First-principles data

compound	space group	case	functional	volume [Å³/atom]	experimental value
CuAl2O2S2	Imma	-	SevenNet-l3i5 (machine-learned potential)	12.9	-
CsCl-type AgLi	-	-	DFT-PBE	16.1	volume = 15.90 Å³/atom (diffraction)
Pb2CGe	R3m	-	DFT-PBE	25.9	-
Co4NiSi10	C2/m, #12	uniaxially strained by +0.8% along [001]	GFN1-xTB (tight binding)	13.9	-
SiO2	P6422	-2.4% biaxial strain in the (0001) plane	non-SCC DFTB (tight binding)	12.8	unstrained SiO2 (P6222): volume = 13.23 Å³/atom (diffraction)
CaBi2O4	Cmcm, #63	-	DFT-PBE	16.0	-
Hf2Zr3N5	I4/mmm	-	PET-OMat-S (machine-learned potential)	11.9	-
HfTaNbN3	I4mm, #107	-	DFT-PBEsol	10.8	-
Ga2Al2PN3	Amm2, #38	ordered Ama2 structure	MACE-MPA-0 (machine-learned potential)	13.2	-
NbWCN	Pmm2, #25	-	PET-OMat-S (machine-learned potential)	10.9	-
SnSi4C3Ge2	R3m, #160	under 3 GPa pressure	DFT-PBEsol	14.8	-
CsCuFeF6	C2/c, #15	-	PBE+U	16.5	-
BaSc2Si2O8	P-3c1, #165	-	DFT-PBE	17.1	-
CaHfMoO6	F-43m, #216	-	PET-MAD-S 1.6 (machine-learned potential)	13.6	-
Pb2GaSbO6	P4/mmm	-	MACE-MPA-0 (machine-learned potential)	13.2	-
Co4GeSi3	R3, #146	-0.75% (0001) biaxial strain	GFN1-xTB (tight binding)	11.5	-